Ge$_3$Si$_2$ (R3m), +3% (100) biaxial strain, out-of-plane dimension fixed by GFN1-xTB (tight binding) -> strain energy per atom 21.15 meV atom⁻¹, ⟨σ$_∥$⟩ (tension positive) 4.364 GPa
hcp cadmium, +2.25% axial strain in the [11-20] direction by PET-MAD-S 1.6 (machine-learned potential) -> cell volume per atom 22.2 Å³ per atom [experimental value: unstrained Cd (P63/mmc): volume = 21.59 Å³/atom (diffraction)]
Sc$_2$InGaO$_6$ (P-6m2) by SevenNet-0+D3(BJ) (machine-learned potential) -> cell volume per atom 12.2 Å³ per atom
Ba4Cr6WO16 (Fmm2) by PBE+U -> E$_{form}$ -2.38 eV atom⁻¹
Sc6GaC2Bi (P4/mmm) by DFT (PBE) -> DOS within ~0.2 eV of E$_F$ 0.502 states/eV per atom
Fe$_2$MnPt$_3$Ni$_2$ (Pmmm) by PET-OMat-S (machine-learned potential) (remark: not the ground state) -> E$_{form}$ -0.18 eV atom⁻¹
InB$_3$N$_2$As$_2$ (Imm2) by PBE+D3(BJ) -> cell volume per atom 15.0 Å³ per atom
TaSbO$_5$ (Pmma), at a pressure of 8 GPa by DFT (PBEsol) -> cell volume per atom 13.2 Å³ per atom